crystal  space group  case  functional  remark  mean atomic volume [Å3/atom]  experiment
Ga5P3As2  C2  -2% biaxial strain in the (010) plane  CHGNet 0.3.0 (machine-learned potential)  -  21.6  -
Ga2Al4As3Sb3  P3m1, #156  -  r²SCAN  -  26.1  -
BaCaSc4O8  F-43m, #216  -  SevenNet-0 (machine-learned potential)  -  14.6  -
Nb4VRh5  P4/mmm  -  GGA-PBEsol  -  14.9  -
V5CN4  R-3m, #166  -  r²SCAN  -  8.7  -
Mg2CdO3  P2/m  -  r²SCAN  -  10.8  -
LaAuPb  P6_3mc, #186  -  SevenNet-l3i5 (machine-learned potential)  -  27.8  -
KAgO2  C2/m, #12  -  HSE  -  16.7  -
NaLiZnTe2  P3m1, #156  -  SevenNet-0+D3(BJ) (machine-learned potential)  -  25.0  -
Ga5N4P  I-4m2  -  GGA-PBEsol  -  12.8  -
Os3O6Br5Cl  Fmm2, #42  +2% uniaxial strain along [100]  rev-vdW-DF2  -  20.7  -
RbBeSb  P6_3/mmc, #194  -  mBEEF  -  30.1  -
3R-copper indium oxide  -  -  LDA  -  13.4  volume = 13.60 Å³/atom (diffraction)
LiIrSi2O6  R3  -  CHGNet 0.3.0 (machine-learned potential)  -  8.7  -
PtHgF6  R-3  -0.8% uniaxial strain along [0001]  r²SCAN  -  14.1  -
silicon disulfide (SiS2)  Pa-3, #205  -  r2SCAN+D3(BJ)  -  15.4  SiS2 (I-42d): volume = 21.34 Å³/atom (diffraction)
Pd5Ni  C2/m  -  PET-OMat-S (machine-learned potential)  -  14.7  -
MnNi6Cd  P-6m2, #187  -  GGA-PBEsol  -  11.7  -
PbGe2SSe2  Imm2  at 4 GPa  LAK  -  24.8  -
Mn2HgGa  P4/mmm, #123  -  r²SCAN  doubtful  16.9  -
ZrSe2O6  P-3m1, #164  +3% biaxial strain in the (0001) plane  r2SCAN+D3(BJ)  -  15.9  -
RuPt2AgCu4  R-3m, #166  +1.5% biaxial strain in the (11-20) plane  GGA-PBEsol  -  13.4  -
FeCoPd4Ni5  Cm, #8  -3% biaxial strain in the (001) plane  SevenNet-0 (machine-learned potential)  -  12.4  -
SrTiN2O8  C2/c, #15  -1.2% biaxial strain in the (100) plane  r²SCAN  -  11.3  -
W3MoO12  I4mm  +2.4% uniaxial strain along [100]  LAK  -  14.5  -
Zr2CoAu3  P4mm  -  GGA-PBEsol  -  17.2  -
BeCN2  I-42d, #122  -  HSE  -  9.5  -
TiGa2  Cmmm, #65  +2.4% uniaxial strain along [010]  CHGNet 0.3.0 (machine-learned potential)  -  16.0  -
La2PdPtGa4Al8  I4/mmm  -  PET-OMat-S (machine-learned potential)  -  19.3  -
Zr4TaN4  I4/m, #87  -  r²SCAN  -  13.0  -
Ti3VMoN5  R3m, #160  -  HSEsol  -  9.0  -
C4H8N2Te4  C2/m, #12  -  HSE06+D3(BJ)  -  15.3  -